GGA-PBEsol gives TaNbC2 (space group R-3m) a lattice constant a of 3.141 Å, a lattice constant c of 15.40 Å, a ρ_calc of 11.28 g/cm3 and a mean nearest-neighbor separation of 2.218 Å.
GGA-PBEsol gives AgNO3 (space group R3c) (+2% uniaxial strain along [0001]) a lattice constant a of 5.061 Å, a lattice constant c of 17.30 Å, a ρ_calc of 4.411 g/cm3, a mean nearest-neighbor separation of 1.492 Å, a distance from nitrogen to the closest atom in its first coordination shell of 1.263 Å and a longest center-to-vertex distance in the N coordination polyhedron of 1.263 Å. In experiments on unstrained AgNO3 (Pbca), the density is 4.352 g/cm³ (292 K). In experiments on unstrained AgNO3 (R3c), a = 5.16, c = 16.58 Å (diffraction structure determination).
GGA-PBE gives TiLi₄S₃O (space group Cmc2₁, orthorhombic) an enthalpy of formation of -1.56 eV atom⁻¹.
DFT-LDA predicts that PbSnSTe (space group R3m, rhombohedral) (pressure: 1.5 GPa) (remark: doubtful: the gap is so narrow that the bands may be crossed or inverted) has a calculated smallest direct gap of 0.100 eV.
GGA-PBE predicts that AgErOS (space group I4̄m2, tetragonal) has a lattice constant a of 5.176 Å, a lattice constant c of 10.76 Å, a ρ_calc of 7.443 g/cm3 and a mean nearest-neighbor separation of 2.478 Å.
SCAN predicts that InCuO₂ (space group P4mm, tetragonal) has a calculated VBM–CBM gap of 0.00 eV.
GGA-PBE predicts that FeTa₃S₆ (space group P6₃22, hexagonal) (FM ordering) has a V/N of 16.7 A^3/atom.
PET-MAD-S 1.6 (machine-learned potential) gives VTiZrSi₃ (space group Amm2, orthorhombic) (+1.5% shear, axes [001] and [010]) a strain energy of 1.003 meV atom⁻¹ and a tangential stress of 1.356 GPa.
SCAN gives AlW₄Nb₂Ta (space group P4/mmm, tetragonal) (biaxially strained by +1.2% in the (110) plane) a calculated VBM–CBM gap of 0.00 eV.
SevenNet-l3i5 (machine-learned potential) gives Sn₂Fe₃Cr₃ (space group Amm2, orthorhombic) an enthalpy of formation of 0.13 eV atom⁻¹.
GGA-PBEsol gives AlMo₄C₃ (space group P6₃/mmc, hexagonal) (-3% uniaxial deformation along [112̄0]) a V/N of 11.6 A^3/atom.
r²SCAN gives Zn₇S₄Se₃ (space group R3m, rhombohedral) (biaxially strained by +1.6% in the (0001) plane) an out-of-plane strain ε⊥ for the (0001) orientation of -0.927 %.